DFT results

LuFe3Al2 (#189)
functional: PBE
V/N: 15.2 Å^3/atom

LiCaSb (P4/nmm), +1% biaxial strain in the (001) plane
functional: PBEsol
V/N: 24.6 Å^3/atom

ordered PbSe0.5Te0.5 (#166)
functional: PBEsol
V/N: 30.7 Å^3/atom

Al4C2Ge (#160), 8 GPa
functional: LDA
V/N: 12.9 Å^3/atom

I-AuBr (I41/amd), +1% biaxial strain in the (110) plane
functional: LDA
remark: doubtful: it relaxed to a cell whose proportions differ from the given one's by over 8%
V/N: 24.4 Å^3/atom
lab value: unstrained AuBr (I41/amd): volume 27.85 Å³/atom (diffraction)

ordered Hf0.125Ti0.875Si (#6), uniaxial strain ε = -0.8% along [100]
functional: PET-MAD-S 1.6 (machine-learned potential)
V/N: 15.0 Å^3/atom

GeSi2C3 (#156)
functional: PBE
V/N: 11.1 Å^3/atom

K3InF6 (#225)
functional: PBEsol
V/N: 18.7 Å^3/atom
lab value: K3InF6 (Fd-3): volume 17.36 Å³/atom (diffraction)

Hf4Al2CN (#164)
functional: LDA
V/N: 15.4 Å^3/atom

Sr2HfTiO6 (#38)
functional: PBEsol
V/N: 13.0 Å^3/atom

Hf3MoN4 (#44)
functional: r2SCAN
V/N: 11.1 Å^3/atom

NbO2 (R3m), at 8 GPa
functional: PBE+D3(BJ)
V/N: 11.1 Å^3/atom
lab value: NbO2 (I41/a) at ambient pressure: volume 11.59 Å³/atom (diffraction)

RbLi2CuS2 (#187)
functional: PET-OMAD-S (machine-learned potential)
V/N: 19.3 Å^3/atom

GaInAl2N4 (#123)
functional: PET-OMat-S+D3(BJ) (machine-learned potential)
V/N: 9.9 Å^3/atom

CsInOS (#25)
functional: MACE-MPA-0 (machine-learned potential)
V/N: 28.2 Å^3/atom

CdZn5STe5 (#156)
functional: r2SCAN+D3(BJ)
V/N: 27.6 Å^3/atom

Fe2CoPt3Ni2 (#25)
functional: MACE-MPA-0 (machine-learned potential)
V/N: 13.2 Å^3/atom

RuPd2NiSi4 (Pm), -2.4% uniaxial strain along [100]
functional: PBE
V/N: 14.0 Å^3/atom

hexagonal close-packed Os
functional: LDA
V/N: 13.7 Å^3/atom
lab value: volume 13.99 Å³/atom (diffraction)

Ti3Hg (#221)
functional: r2SCAN
V/N: 17.4 Å^3/atom
lab value: volume 18.07 Å³/atom (diffraction)

trigonal FePO4, (11-20) in-plane biaxial strain of -0.5%
functional: PET-OMat-S (machine-learned potential)
remark: not the ground state
V/N: 14.9 Å^3/atom
lab value: unstrained FePO4 (P3121): volume 13.66 Å³/atom (293 K, diffraction)

BaSrTiO4 (#107)
functional: r2SCAN
V/N: 14.6 Å^3/atom

HfNb5N6 (C2/m)
functional: SevenNet-0 (machine-learned potential)
V/N: 11.1 Å^3/atom

GeSSe (#156)
functional: rev-vdW-DF2
V/N: 21.4 Å^3/atom

ordered Sc0.5Al0.5N (#123)
functional: PBE
V/N: 10.2 Å^3/atom

TiWN (#156), uniaxial strain ε = -3% along [0001]
functional: PET-OMAD-S (machine-learned potential)
V/N: 11.8 Å^3/atom

CoCu2 (#139)
functional: EAM (force field)
V/N: 11.6 Å^3/atom

InGa2Al2Sb5 (#160), (0001) in-plane biaxial strain of -1%
functional: PBE
V/N: 30.9 Å^3/atom

Nb2O5 (#59)
functional: BLYP
V/N: 14.8 Å^3/atom
lab value: Nb2O5 (C2/c): volume 11.91 Å³/atom (diffraction)

KBiHf2O6 (#38), 15 GPa
functional: PBEsol
V/N: 12.8 Å^3/atom

ordered In0.5Ga0.5P (#156), (0001) in-plane biaxial strain of +1.6%
functional: GFN1-xTB (tight binding)
V/N: 24.7 Å^3/atom

PdRuFe4 (#67), (001) in-plane biaxial strain of -1.2%
functional: PBE
V/N: 12.8 Å^3/atom